Computed values

NbLaPb₂O₆ (C2/m) by SevenNet-l3i5+D3(BJ) (machine-learned potential) (remark: without LO-TO splitting) => highest-frequency Γ mode without LO–TO splitting 711 cm⁻¹
ZrLa₂MgO₆ (R-3), +1.5% biaxial strain in the (0001) plane, other dimensions held by DFT-HSE06 => calculated bandgap 5.94 eV
Ag₂CaS₂ (P-3m1), at 10 GPa by DFT-HSE06 => electron effective mass m* 0.23 m0
Cd₄ZnS₄Se (P1), -0.5% uniaxial strain along [010] by Stillinger-Weber (force field) => volume 24.3 Å³ per atom
AlMn₂Ti (P4/mmm) by WC => density of states N(E) averaged over approximately E_F ± 0.2 eV 0.594 states/eV per atom, mean magnitude of the group velocity on the Fermi surface 2.337 10⁵ m/s, spin polarization P close to the Fermi level -57.78 %, maximum spin magnetic moment on a single atom 1.695 μ_B
GeWF₆ (R-3) by DFT-PBEsol => density of states N(E) averaged over approximately E_F ± 0.2 eV 1.725 states/eV per atom, shear modulus (VRH average) 8.78 GPa, Hill-averaged Young's modulus 21.09 GPa, elastic modulus C11 18.76 GPa, elastic modulus C12 1.02 GPa, elastic modulus C13 15.26 GPa
Ir₃Ru (Pm-3m), on the lattice of FeIr3 by HSE03 (remark: doubtful) => mean magnitude of the group velocity on the Fermi surface 8.203 10⁵ m/s
Sr2CdO2I2 (C2/m) by rVV10 => shear modulus (VRH average) 15.93 GPa, Hill-averaged Young's modulus 41.90 GPa, ν_H 0.315, longitudinal wave speed c_L in a polycrystal 3.372 km s⁻¹, polycrystalline transverse sound velocity 1.753 km s⁻¹
Ni₃Cr (Pmmm), +1.5% biaxial strain in the (001) plane by DFT-r2SCAN => volume 11.3 Å³ per atom
Nb2PtAl3 (R-3m) by DFT-HSE06 => volume 15.5 Å³ per atom
Heusler SnCo₂Zr by PET-OMat-S (machine-learned potential) => volume 15.6 Å³ per atom; vs expt.: volume 15.13 Å³/atom (diffraction)
alpha-magnesium pyrophosphate by DFT-PBEsol => formation energy -2.62 eV per atom
Mo₂TiS₂Se₄ (P3m1), -2% uniaxial strain along [1-100] by r²SCAN+D3(BJ) => a-axis length 3.267 angstrom, unit-cell edge length c 19.49 angstrom, density ρ 5.642 g/cm³, ⟨d_NN⟩ 2.479 angstrom, shortest S–neighbor distance in the first coordination shell 2.413 angstrom, longest S bond length in the first coordination shell 2.428 angstrom
PtCoMnV (Pmmm) by SevenNet-0 (machine-learned potential) (remark: doubtful: it relaxed to a cell whose proportions differ from the given one's by over 8%; without LO-TO splitting) => highest-frequency Γ mode without LO–TO splitting 218 cm⁻¹
ordered CoGa₀.₈Al₀.₂ (P4/mmm) by DFT-r2SCAN => formation energy -0.25 eV per atom
LuBr3 (P63/m) by DFT-r2SCAN => volume 34.8 Å³ per atom